Calculated properties

crystal	space group	case	functional	result	expt.
RbCdScN2	P-4m2, No. 115	at the lattice parameters of RbMgScN2	DFT (r2SCAN)	mean electron mass 0.28 m_e	-
rutile magnesium fluoride	P42/mnm, No. 136	ε_biax = +0.8% in the (001) plane	DFT (PBE)	volume 11.4 Å³/atom	unstrained MgF2 (P42/mnm): volume = 10.88 Å³/atom (diffraction)
TiVSi2	Pmmm, No. 47	-	SCAN	computed band gap 0.00 eV	-
α-BaSnP2O8	-	under uniaxial strain of -4.5% in the [010] direction	DFT (PBE)	volume 14.6 Å³/atom	unstrained BaSnP2O8 (C2/m): volume = 14.13 Å³/atom (293 K, diffraction)
Ca3GeS	Pnma, No. 62	-	DFT (r2SCAN)	mean electron mass 0.99 m_e	-
ordered Ga0.5Al0.5As	P3m1, No. 156	P3m1 atomic arrangement with 17% mixed pairs	SevenNet-l3i5 (machine-learned potential)	volume 23.7 Å³/atom	-
TaS2 (tantalum(IV) sulfide)	-	2D form	r2SCAN+SOC	work function 5.14 eV	-
RbCsPtI6	F-43m, No. 216	-	DFT (PBE)	mean electron mass 0.32 m_e	-